HfSnGeSi3N8 [Pm]; WC; calculated VBM–CBM gap: 2.0 eV
Ti2V2GeSi [P4mm], on the lattice of Hf2V2GeSi; PBEsol; calculated VBM–CBM gap: 0.0 eV
Al4GaAs4Sb [R3m, no. 160]; HSEsol; calculated VBM–CBM gap: 0.9 eV
barium cadmium tungsten oxide (Ba2CdWO6) [Fm-3m, no. 225], fixed Ba2CoWO6 cell; PW91; calculated VBM–CBM gap: 2.8 eV
ordered CdSe0.5Te0.5 [R3m, no. 160]; PBE0@PBE; calculated VBM–CBM gap: 1.6 eV
gallium aluminum oxide (GaAlO3) [R-3, no. 148], uniaxial strain ∥ [0001]: +1.2%; LDA; calculated VBM–CBM gap: 3.6 eV; vs measured: GaAlO3 (alloy, R-3c): band gap 6.45 eV (film, XPS energy-loss onset)
ZrNbSi2 [Pmm2], on the lattice of TiNbSi2; r2SCAN+rVV10; calculated VBM–CBM gap: 0.0 eV
calcium strontium titanium oxide (CaSrTi2O6) [Pmm2, no. 25]; r2SCAN; calculated VBM–CBM gap: 2.5 eV
diantimony tritelluride (Sb2Te3) [C2/m, no. 12]; LDA; calculated VBM–CBM gap: 0.0 eV; vs measured: Sb2Te3 (R-3m): band gap 0.3 eV (300 K)
manganese platinum telluride (MnPtTe2) [Pmma, no. 51], uniaxially strained by +2% along [100], zero transverse strain; r2SCAN (remark: doubtful: it relaxed to a cell whose proportions differ from the given one's by over 8%); calculated VBM–CBM gap: 0.0 eV
ZrCrCN [P4/mmm, no. 123]; WC (remark: not the ground state); calculated VBM–CBM gap: 0.0 eV
Bi5SbSe4Te5 [Cm, no. 8]; SCAN; calculated VBM–CBM gap: 0.2 eV
PbCsBr2I [P4/mmm, no. 123], +1.6% biaxial strain parallel to (100), zero out-of-plane strain; PBEsol; calculated VBM–CBM gap: 1.3 eV
intermetallic CoCu2Al3 [Fmm2, no. 42]; r2SCAN; calculated VBM–CBM gap: 0.0 eV
NaRbH2O2 [Pm, no. 6], +3% biaxial strain parallel to (001), zero out-of-plane strain; GW (G0W0@PBE); calculated VBM–CBM gap: 5.2 eV
In3GaSe2S2 [P3m1], at 1.5 GPa; PBEsol+D3(BJ)+SOC; calculated VBM–CBM gap: 0.5 eV